Computed values

formula & symmetry & case & functional & remark & cell volume per atom [Å^3/atom] & expt. \\
\hline
Mo$_{3}$C$_{2}$ & No. 194 & - & PET-MAD-S 1.6 (machine-learned potential) & - & 12.2 & - \\
RuCo$_{3}$NiSi$_{10}$ & No. 8 & +2% axial strain in the [010] direction & DFT (PBEsol) & - & 13.1 & - \\
HfTiSe$_{4}$ & No. 141 & - & DFT (PBEsol) & - & 25.1 & - \\
Si3GeSn2 & Imm2 & +1% biaxial strain in the (001) plane & DFT (PBEsol) & - & 25.2 & - \\
B4 magnesium selenide & - & - & WC & - & 26.2 & - \\
Cr & Im-3m & - & SevenNet-l3i5 (machine-learned potential) & - & 11.6 & volume 11.99 Å³/atom (diffraction) \\
Nb$_{2}$O$_{5}$ (niobium(V) oxide) & No. 12 & - & PBE+D2 & doubtful: it relaxed to a cell whose proportions differ from the given one's by over 8% & 16.9 & Nb2O5 (C2/c): volume 11.91 Å³/atom (diffraction) \\
GeSi$_{3}$C$_{3}$Sn & No. 25 & +3% axial strain in the [100] direction & PET-MAD-S 1.6 (machine-learned potential) & - & 13.7 & - \\
Zn$_{4}$As$_{2}$S & No. 156 & - & DFT-LDA & - & 22.1 & - \\
Cr$_{5}$Te$_{8}$ & No. 12 & - & DFT-LDA & - & 22.2 & - \\
Y$_{3}$Hf$_{3}$CoHg$_{2}$ & No. 38 & - & PET-OMat-S (machine-learned potential) & - & 23.7 & - \\
PdNi$_{7}$Ge$_{4}$Si$_{4}$ & No. 6 & - & r2SCAN meta-GGA & - & 13.0 & - \\